Compound, Space group, Case, measured, Theory, Remark, Result
hexagonal KYAg10, P6/mmm, -, -, PET-OMAD-S (machine-learned potential), -, formation energy 0.0 eV per atom
rhombohedral Co3PdGeSi3, R3, -, -, MACE-MPA-0 (machine-learned potential), -, formation energy -0.4 eV per atom
SnGe, I-4m2, +3.6% uniaxial strain along [110], -, GFN1-xTB (tight binding), -, atomic volume 20 Å^3/atom
La2Ti2O7, Cmc21, -, La2Ti2O7 (P21): volume 12.65 Å³/atom (diffraction), PET-OMat-S+D3(BJ) (machine-learned potential), -, atomic volume 13 Å^3/atom
trigonal WSeS (tungsten sulfoselenide), P-3m1, "uniaxial ε_[1-100] = +2.4%, ε_⊥ = 0", "WSeS (P3m1): optical gap 1.84 eV (film, 1 layer, photoluminescence band centre)", HSE06@PBE, -, calculated band gap 1.1 eV
PbGeCO6, P2, at 5 GPa, -, GGA-PBE, -, longest C bond length in the first coordination shell 1.395 Å; volume change -7.610 %
rhombohedral ordered In0.5Ga0.5P0.25Sb0.75, R3m, -, -, r²SCAN, doubtful, mean density of states in a window of roughly ±0.2 eV centred on E_F 0.016 states/eV per atom
monoclinic CoPdNi2Si8, Cm, P = 3 GPa, -, WC, -, mean density of states in a window of roughly ±0.4 eV centred on E_F 0.209 states/eV per atom
MoSe2, -, sheet, -, rev-vdW-DF2, -, EA 4.0 eV
monoclinic Bi2Sb4Se2Te7, C2/m, +0.8% uniaxial deformation along [010], -, PBE+D3(BJ), -, atomic volume 31 Å^3/atom
tetragonal HfTaC2, P4/mmm, lattice fixed to that of TiTaC2, -, GGA-PBE, -, elastic constant C13 159.0 GPa; elastic constant C33 930.7 GPa; elastic constant C44 209.2 GPa; Poisson's ratio ν_H in the Hill approximation 0.234; polycrystalline P-wave velocity 7.175 km/s; transverse acoustic velocity v_T in polycrystalline form 4.225 km/s
orthorhombic TiMo, Cmmm, P = 16 GPa, -, rVV10, -, DOS(E_F) 1.069 states/eV per atom; average Fermi velocity 4.885 10⁵ m/s
tetragonal La6AlSb, P4/mmm, -, -, r²SCAN, -, mean density of states in a window of roughly ±0.2 eV centred on E_F 1.348 states/eV per atom
trigonal ordered AlTe0.25Se0.5S0.25, P3, (0001) in-plane biaxial strain of +1%, -, PBE+D3(BJ), -, atomic volume 26 Å^3/atom
monoclinic LaYCo4Cd4As4, Pm, -, -, r²SCAN, -, mean density of states in a window of roughly ±0.4 eV centred on E_F 0.607 states/eV per atom
cubic BZO, -, "uniaxial ε_[111] = +2%, ε_⊥ = 0", "unstrained BaZrO3 (perovskite, Pm-3m): band gap 5.0 eV (powder, optical spectroscopy)", LAK, -, calculated band gap 3.8 eV
tetragonal HgF2 (mercury(II) fluoride), P42/mnm, -, -, PBEsol+D3, doubtful: it relaxed to a cell whose proportions differ from the given one's by over 8%, minimum optical phonon frequency ω_min at the Γ point (imaginary modes negative) -54.10 cm-1
monoclinic Ge2Si5C5, Cm, P = 12 GPa, -, LDA, -, mean density of states in a window of roughly ±0.4 eV centred on E_F 0.257 states/eV per atom
Nb4CrN5, I4/mmm, -, -, optB86b-vdW, not the ground state, magnetic moment 0.3 μB/atom
trigonal ordered GaSe0.75S0.25, P3m1, -, -, PBE+D3(BJ), -, calculated band gap 1.0 eV
cubic Au3Ga, Pm-3m, -, -, LDA, without LO-TO splitting, highest-frequency Γ mode without LO–TO splitting 162 cm-1
Y2TaNbO8, P2, at 12 GPa, -, PBE0@PBE, -, "calculated direct gap E_g,dir 6.638 eV"
orthorhombic Sr2RuO2S2, Imm2, -, -, r²SCAN, -, lattice constant a 3.849 Å; b-axis lattice constant 4.590 Å; length of lattice vector c 14.50 Å; ρ_calc 4.829 g/cm³; avg. NN distance r_NN 2.310 Å; minimum first-shell distance around S 2.362 Å
trigonal ordered AsGa0.5Al0.5N2, P3m1, -, -, GGA-PBEsol, doubtful: the gap is so narrow that the bands may be crossed or inverted, calculated band gap 0.1 eV
Ba2ZrPbO6, P4/mmm, -0.5% biaxial strain in the (110) plane, -, GGA-PBE, -, "calculated direct gap E_g,dir 1.684 eV"
tetragonal Ti4Ru5Ni, P4/mmm, (110) in-plane biaxial strain of -1%, -, GGA-PBEsol, -, lattice constant a 3.050 Å; length of lattice vector c 14.60 Å; ρ_calc 9.239 g/cm³; avg. NN distance r_NN 2.568 Å; minimum first-shell distance around Ru 2.520 Å; longest Ru bond length in the first coordination shell 3.050 Å
GaB5N4P2, Amm2, at 1.5 GPa, -, PBE+D3(BJ), -, atomic volume 11 Å^3/atom
tetragonal SrIBr (strontium bromide iodide), P4/nmm, -, SrIBr (Pnma): optical gap 5.7 eV (78 K), GW (G0W0@PBE), -, "calculated direct gap E_g,dir 5.074 eV"
Sn2GeC, P3m1, -, -, GGA-PBE, -, atomic volume 23 Å^3/atom
trigonal NbWS2Te2, P3m1, +1.6% uniaxial deformation along [1-100], -, PBE+D3(BJ), -, mean density of states in a window of roughly ±0.2 eV centred on E_F 0.638 states/eV per atom; energy relative to the unstrained structure 2.277 meV per atom; uniaxial tensile stress (negative in compression) 2.284 GPa
monoclinic ordered Ga0.5Al0.5Sb, Pm, +1.6% uniaxial deformation along [010], -, GGA-PBEsol, -, atomic volume 29 Å^3/atom
NaFeO2, C2/m, "+2% biaxial strain in the (001) plane, other dimensions held", -, GGA-PBEsol, -, calculated band gap 0.0 eV